First-principles data

Compound  Space group  System  Theory  Remark  Result  observed
Nb3AsP2  No. 8  -  PET-OMat-S (machine-learned potential)  -  E_form -0.87 eV atom⁻¹  -
Ba2CaMoO6  No. 87  La dopant on a Ba site, 1 in 6  r²SCAN+D3(BJ)  -  total spin magnetic moment of the cell 0.978 μB; largest single-site spin moment (m_max) 0.370 μB  -
In8Al2P6Sb3As  No. 6  -  PET-MAD-S 1.6 (machine-learned potential)  -  Voigt–Reuss–Hill shear modulus 26.82 GPa; Young's modulus E in the Hill approximation 69.71 GPa; highest Γ-point phonon frequency of the simulation cell 371.1 cm⁻¹; ΔE_mix vs. R3m In4AlP3As2 and R3m In4AlP3Sb2 -0.164 meV atom⁻¹; ν (Hill average) 0.299; estimated Vickers hardness (empirical correlation) 4.050 GPa  -
ordered In0.5Ga0.5N  No. 8  -  LAK  -  calculated bandgap 1.32 eV  In0.5Ga0.5N (alloy, wurtzite, P63mc): band gap = 1.75 eV (film, 295 K, optical absorption)
MnRh  -  film, in (110) orientation,, about 8 Å thick  DFT-PBE  -  work function 4.57 eV  -
TaWTe4  P-6m2  I substituting for Te (next to 3 W), 25% I  optB88-vdW  -  density of states within about 0.4 eV of the Fermi energy 0.907 states/eV per atom  -
(0 1 0)-oriented Cd3SeTe2 surface  No. 44  6.7 Å film  DFT-r2SCAN  -  average nearest-neighbor distance 2.701 Å; film thickness measured between the outermost atomic centers 4.911 Å; shortest interatomic contact 2.637 Å  -
Sn2Pb3Ge5  R3m  Bi substituting for Sn (site 1 of 2), 25% Bi  PBE+D3  -  density of states within about 0.4 eV of the Fermi energy 0.216 states/eV per atom  -
As4S3Se3  Cm  sheet, 1 layer  PBE+D3(BJ)  -  conduction band minimum below the vacuum level 4.41 eV  -
ZnCd5W2N8  No. 1  -  PET-OMat-S (machine-learned potential)  -  bulk elastic modulus 114 GPa  -
2H-WS2  P63/mmc  under +2.4% of biaxial strain in the (0001) plane  PBE+D3(BJ)  -  lattice constant a 3.229 Å; cell parameter along the c axis 12.03 Å  unstrained WS2 (tungstenite, P63/mmc): a = 3.18 Å
BiPO4  No. 63  -  DFT-PBEsol  -  calculated bandgap 3.76 eV  BiPO4 (phase not stated): band gap = 4.2 eV (approximate value)
(1 1 0)-oriented rock-salt GdN surface  -  10.4 Å film  DFT-PBEsol  -  average nearest-neighbor distance 2.284 Å; film thickness measured between the outermost atomic centers 8.568 Å; shortest interatomic contact 2.248 Å  -
theophrastite (H2NiO2)  -  N dopant on an O site, under +0.75% of biaxial strain in the (0001) plane, 5.56% N  rev-vdW-DF2  -  total spin magnetic moment of the cell 17 μB; largest single-site spin moment (m_max) 1.584 μB  -
ordered W0.75Mo0.25Si2  No. 47  Ni dopant on a Si site (next to 1 Mo, 5 Si and 4 W), 1 in 16  DFT-PBE  -  density of states within about 0.4 eV of the Fermi energy 0.360 states/eV per atom  -
(1 0 0)-oriented beta-Ga2O3 surface  No. 12  6.1 Å film  SevenNet-0 (machine-learned potential)  -  surface energy per unit area 0.42 J m⁻²  -
NiP2SnSe6  No. 5  -  rev-vdW-DF2  -  average interlayer distance d 6.615 Å  -
(1 1 0)-oriented face-centered cubic Ir surface  -  4.1 Å film  DFT-r2SCAN  -  work function 4.76 eV  work function = 5.42 eV (single crystal, (110) face, recommended value from a review of measurements)
Cr2ICl2Br3  -  free-standing 2D crystal  DFT-r2SCAN  -  magnetization M 0.75 Bohr magnetons per atom  -
InPb4Te5  No. 139  -  PET-OMat-S (machine-learned potential)  -  E_form -0.38 eV atom⁻¹  -
Pb4Hf3ZrS12  No. 6  -  PET-OMAD-S+D3(BJ) (machine-learned potential)  -  bulk elastic modulus 39 GPa  -
AsSb3STe2Se3  No. 8  Si dopant on a Sb site (next to 2 S, 2 Se and 1 Te), 1 in 9  MACE-MPA-0+D3(BJ) (machine-learned potential)  -  substitution energy E_sub 0.45 eV  -
(1 1 0)-oriented B2 MgAg surface  No. 221  13.9 Å film  DFT (LDA)  doubtful: it includes the strain energy of another functional's geometry  surface energy per unit area 1.08 J m⁻²  -
YRu2Si2  No. 139  Al dopant on a Si site, 1 in 10  DFT-r2SCAN  -  substitution energy E_sub 1.17 eV  -
ordered Sn0.5Si0.5O2  No. 65  -  SevenNet-l3i5 (machine-learned potential)  -  highest Γ-point phonon frequency of the simulation cell 800.2 cm⁻¹  -
HfNbSi2O8  No. 119  Al dopant on a Si site (site 1 of 2), 1 in 6  DFT-PBE  -  lattice constant a 6.600 Å; cell parameter along the c axis 6.011 Å; average distance from the dopant site to its 4 nearest neighbors 1.739 Å; ΔV/V (per-atom volumes) 0.053 %  -
Mo4S5Se3  P3m1  Fe substituting for Mo (site 3 of 4), 1 in 12  PET-OMat-S+D3(BJ) (machine-learned potential)  -  substitution energy E_sub 2.38 eV  -
PtPd2NiSiGe3  No. 6  -  LAK  doubtful: it includes the strain energy of another functional's geometry  ΔE_mix vs. Pm PtPd2NiGe4 and Pm PtPd2NiSi4 5.211 meV atom⁻¹  -
Zr2NbMn8Al  P3m1  -  DFT-PBEsol  doubtful: differences from other cells or methods may come from unequal k-meshes, smearings or other settings  magnetization M 0.09 Bohr magnetons per atom  -
ordered Zr0.5Ti0.5Si  No. 31  -  DFT-PBE  without LO-TO splitting  highest optical phonon frequency at Γ 419 cm⁻¹  -
ScN  -  film, in (001) orientation,, about 9 Å thick  HSEsol  -  calculated bandgap 1.01 eV  -
HfTiO4  Pmma  (100) surface, 7.8 Å film  PET-OMat-S+D3(BJ) (machine-learned potential)  -  surface energy per unit area 1.03 J m⁻²  -